tungsten(IV) selenide, atomically thin sheet, in-plane strain: +0.5%, biaxial; r²SCAN (remark: without LO-TO splitting); top zone-centre optical mode: 306 1/cm
Sr3MnGe5O14 (space group No. 150); PBE+U; magnetization M: 0.2 μB/atom
delta-titanium mononitride; PET-OMAD-S (machine-learned potential); polycrystalline longitudinal elastic wave velocity vl: 9.562 km s⁻¹; transverse sound velocity vt of the polycrystalline aggregate: 5.493 km s⁻¹; θD from the mean sound velocity: 864.3 K; vs measured: longitudinal speed of sound = 9.4 km/s (Brillouin scattering), transverse speed of sound = 5.72 km/s (Brillouin scattering), Debye temperature = 636 K (B1, calorimetric, computed per mole of metal atoms only, low-temperature specific heat)
MoSSe, atomically thin sheet, in-plane strain: -1%, biaxial; GGA-PBE; calculated band gap: 1.7 eV
kesterite copper zinc tin sulfide; B3LYP; calculated band gap: 1.5 eV
InSbTe3, atomically thin sheet; GGA-PBEsol (remark: doubtful); conduction band minimum below the vacuum level: 4.6 eV
SnGeSeTe (space group No. 160), [0001] axis strained uniaxially by +3%; MACE-MPA-0 (machine-learned potential) (remark: without LO-TO splitting); top zone-centre optical mode: 174 1/cm
CoAl3 (space group No. 123), [100] axis strained uniaxially by +2.4%; GGA-PBE (remark: without LO-TO splitting); top zone-centre optical mode: 302 1/cm
CaPbZrTiO6 (space group No. 6), +2% isotropic strain within the (010) plane; GGA-PBEsol; a-axis lattice constant: 4.423 Å; cell length b: 3.857 Å; c: 8.009 Å; mass density: 5.863 g cm⁻³; average nearest-neighbor distance: 2.010 Å; distance from titanium to the closest atom in its first coordination shell: 1.753 Å
Ga2NP (space group P3m1), -1.5% biaxial strain in the (0001) plane; SevenNet-l3i5 (machine-learned potential); E_strained − E_unstrained: 3.327 meV atom⁻¹; mean in-plane normal stress in the tension-positive convention: -2.130 GPa
AuAg9In2 (space group No. 65), [100] axis strained uniaxially by +0.8%; GGA-PBEsol; mean atomic volume: 17 Å^3/atom
InCu7O4 (space group No. 10), -1.5% isotropic strain within the (100) plane; GGA-PBE (remark: doubtful); directionally averaged hole effective mass (harmonic mean): 1.113 m₀
ordered Mg0.5Zn0.5O (space group No. 187); HSE06@PBE; calculated band gap: 3.0 eV; vs measured: Mg0.5Zn0.5O (alloy): band gap = 4.5 eV (film, metastable solid solution)
WMoSe2Te2 (space group No. 156); rev-vdW-DF2; mean atomic volume: 23 Å^3/atom
IrPt3GeSi3 (space group No. 6); SevenNet-0 (machine-learned potential); mean atomic volume: 16 Å^3/atom
cubic LaCuO3, starting from the Pm-3m structure; DFT-LDA; formation enthalpy: -2.3 eV per atom
ordered W0.25Mo0.75Se2 (space group No. 44); PBE+D3(BJ); a-axis lattice constant: 3.279 Å; cell length b: 25.48 Å; c: 5.680 Å; mass density: 7.723 g cm⁻³; average nearest-neighbor distance: 2.529 Å
LiAgBi2O6 (space group No. 155), with the lattice vectors of LiAgTa2O6; GGA-PBEsol; average nearest-neighbor distance: 1.970 Å; mean distance d_avg of the 6 nearest atoms from the Bi site: 2.060 Å
NaAlSi (space group No. 129), +0.5% isotropic strain within the (110) plane; PET-OMat-S (machine-learned potential); E_strained − E_unstrained: 0.223 meV atom⁻¹; mean in-plane normal stress in the tension-positive convention: 0.331 GPa
MoSn2S6 (space group No. 12); rSCAN; electronic density of states near the Fermi level (within about 0.2 eV): 0.293 states/eV per atom; spin polarization P close to the Fermi level: 45.42 %; maximum atom-resolved spin moment: 1.351 μ_B
D023 zirconium trialuminide (space group No. 139), at a pressure of 7.5 GPa; DFT-LDA; calculated band gap: 0.0 eV; vs measured: ZrAl3 (tetragonal, I4/mmm) at ambient pressure: band gap = 0 eV (a metal, no gap)
BiSbSe3 (space group R3m); DFT-LDA; mean atomic volume: 27 Å^3/atom
PbSrCrBiSe6 (space group No. 216), with the lattice vectors of BaSrCrBiSe6; GGA-PBE; electronic density of states near the Fermi level (within about 0.2 eV): 0.838 states/eV per atom; spin polarization P close to the Fermi level: 42.80 %; maximum atom-resolved spin moment: 2.621 μ_B
Ba2SrZr3O9 (space group No. 65); GGA-PBEsol (remark: doubtful); directionally averaged hole effective mass (harmonic mean): 1.219 m₀
InSc2N3 (space group No. 63); DFT-LDA; directionally averaged hole effective mass (harmonic mean): 0.428 m₀
Hf3ZrCN3 (space group No. 25), -2% isotropic strain within the (001) plane; GGA-PBE; electronic density of states near the Fermi level (within about 0.2 eV): 0.272 states/eV per atom; E_strained − E_unstrained: 16.68 meV atom⁻¹; mean in-plane normal stress in the tension-positive convention: -11.55 GPa
1T-TiSe2 (space group P-3m1), at 2 GPa; DFT-LDA; mean atomic volume: 19 Å^3/atom; vs measured: TiSe2 (P-3m1) at ambient pressure: volume = 21.60 Å³/atom (diffraction)
ordered Mg0.875Zn0.125O (space group No. 10), -3% isotropic strain within the (010) plane; MACE-MPA-0+D3(BJ) (machine-learned potential); mean atomic volume: 9 Å^3/atom
NaYGe2O6 (space group No. 123); GGA-PBEsol; mean atomic volume: 10 Å^3/atom
CsGeI2Br (space group P4/mmm); MACE-MPA-0 (machine-learned potential) (remark: without LO-TO splitting); top zone-centre optical mode: 63 1/cm
SrAgMnF6 (space group C2/c); r²SCAN; maximum atom-resolved spin moment: 3.770 μ_B
Zn3SeTe2 (space group No. 156); B3PW91; calculated direct band gap: 1.666 eV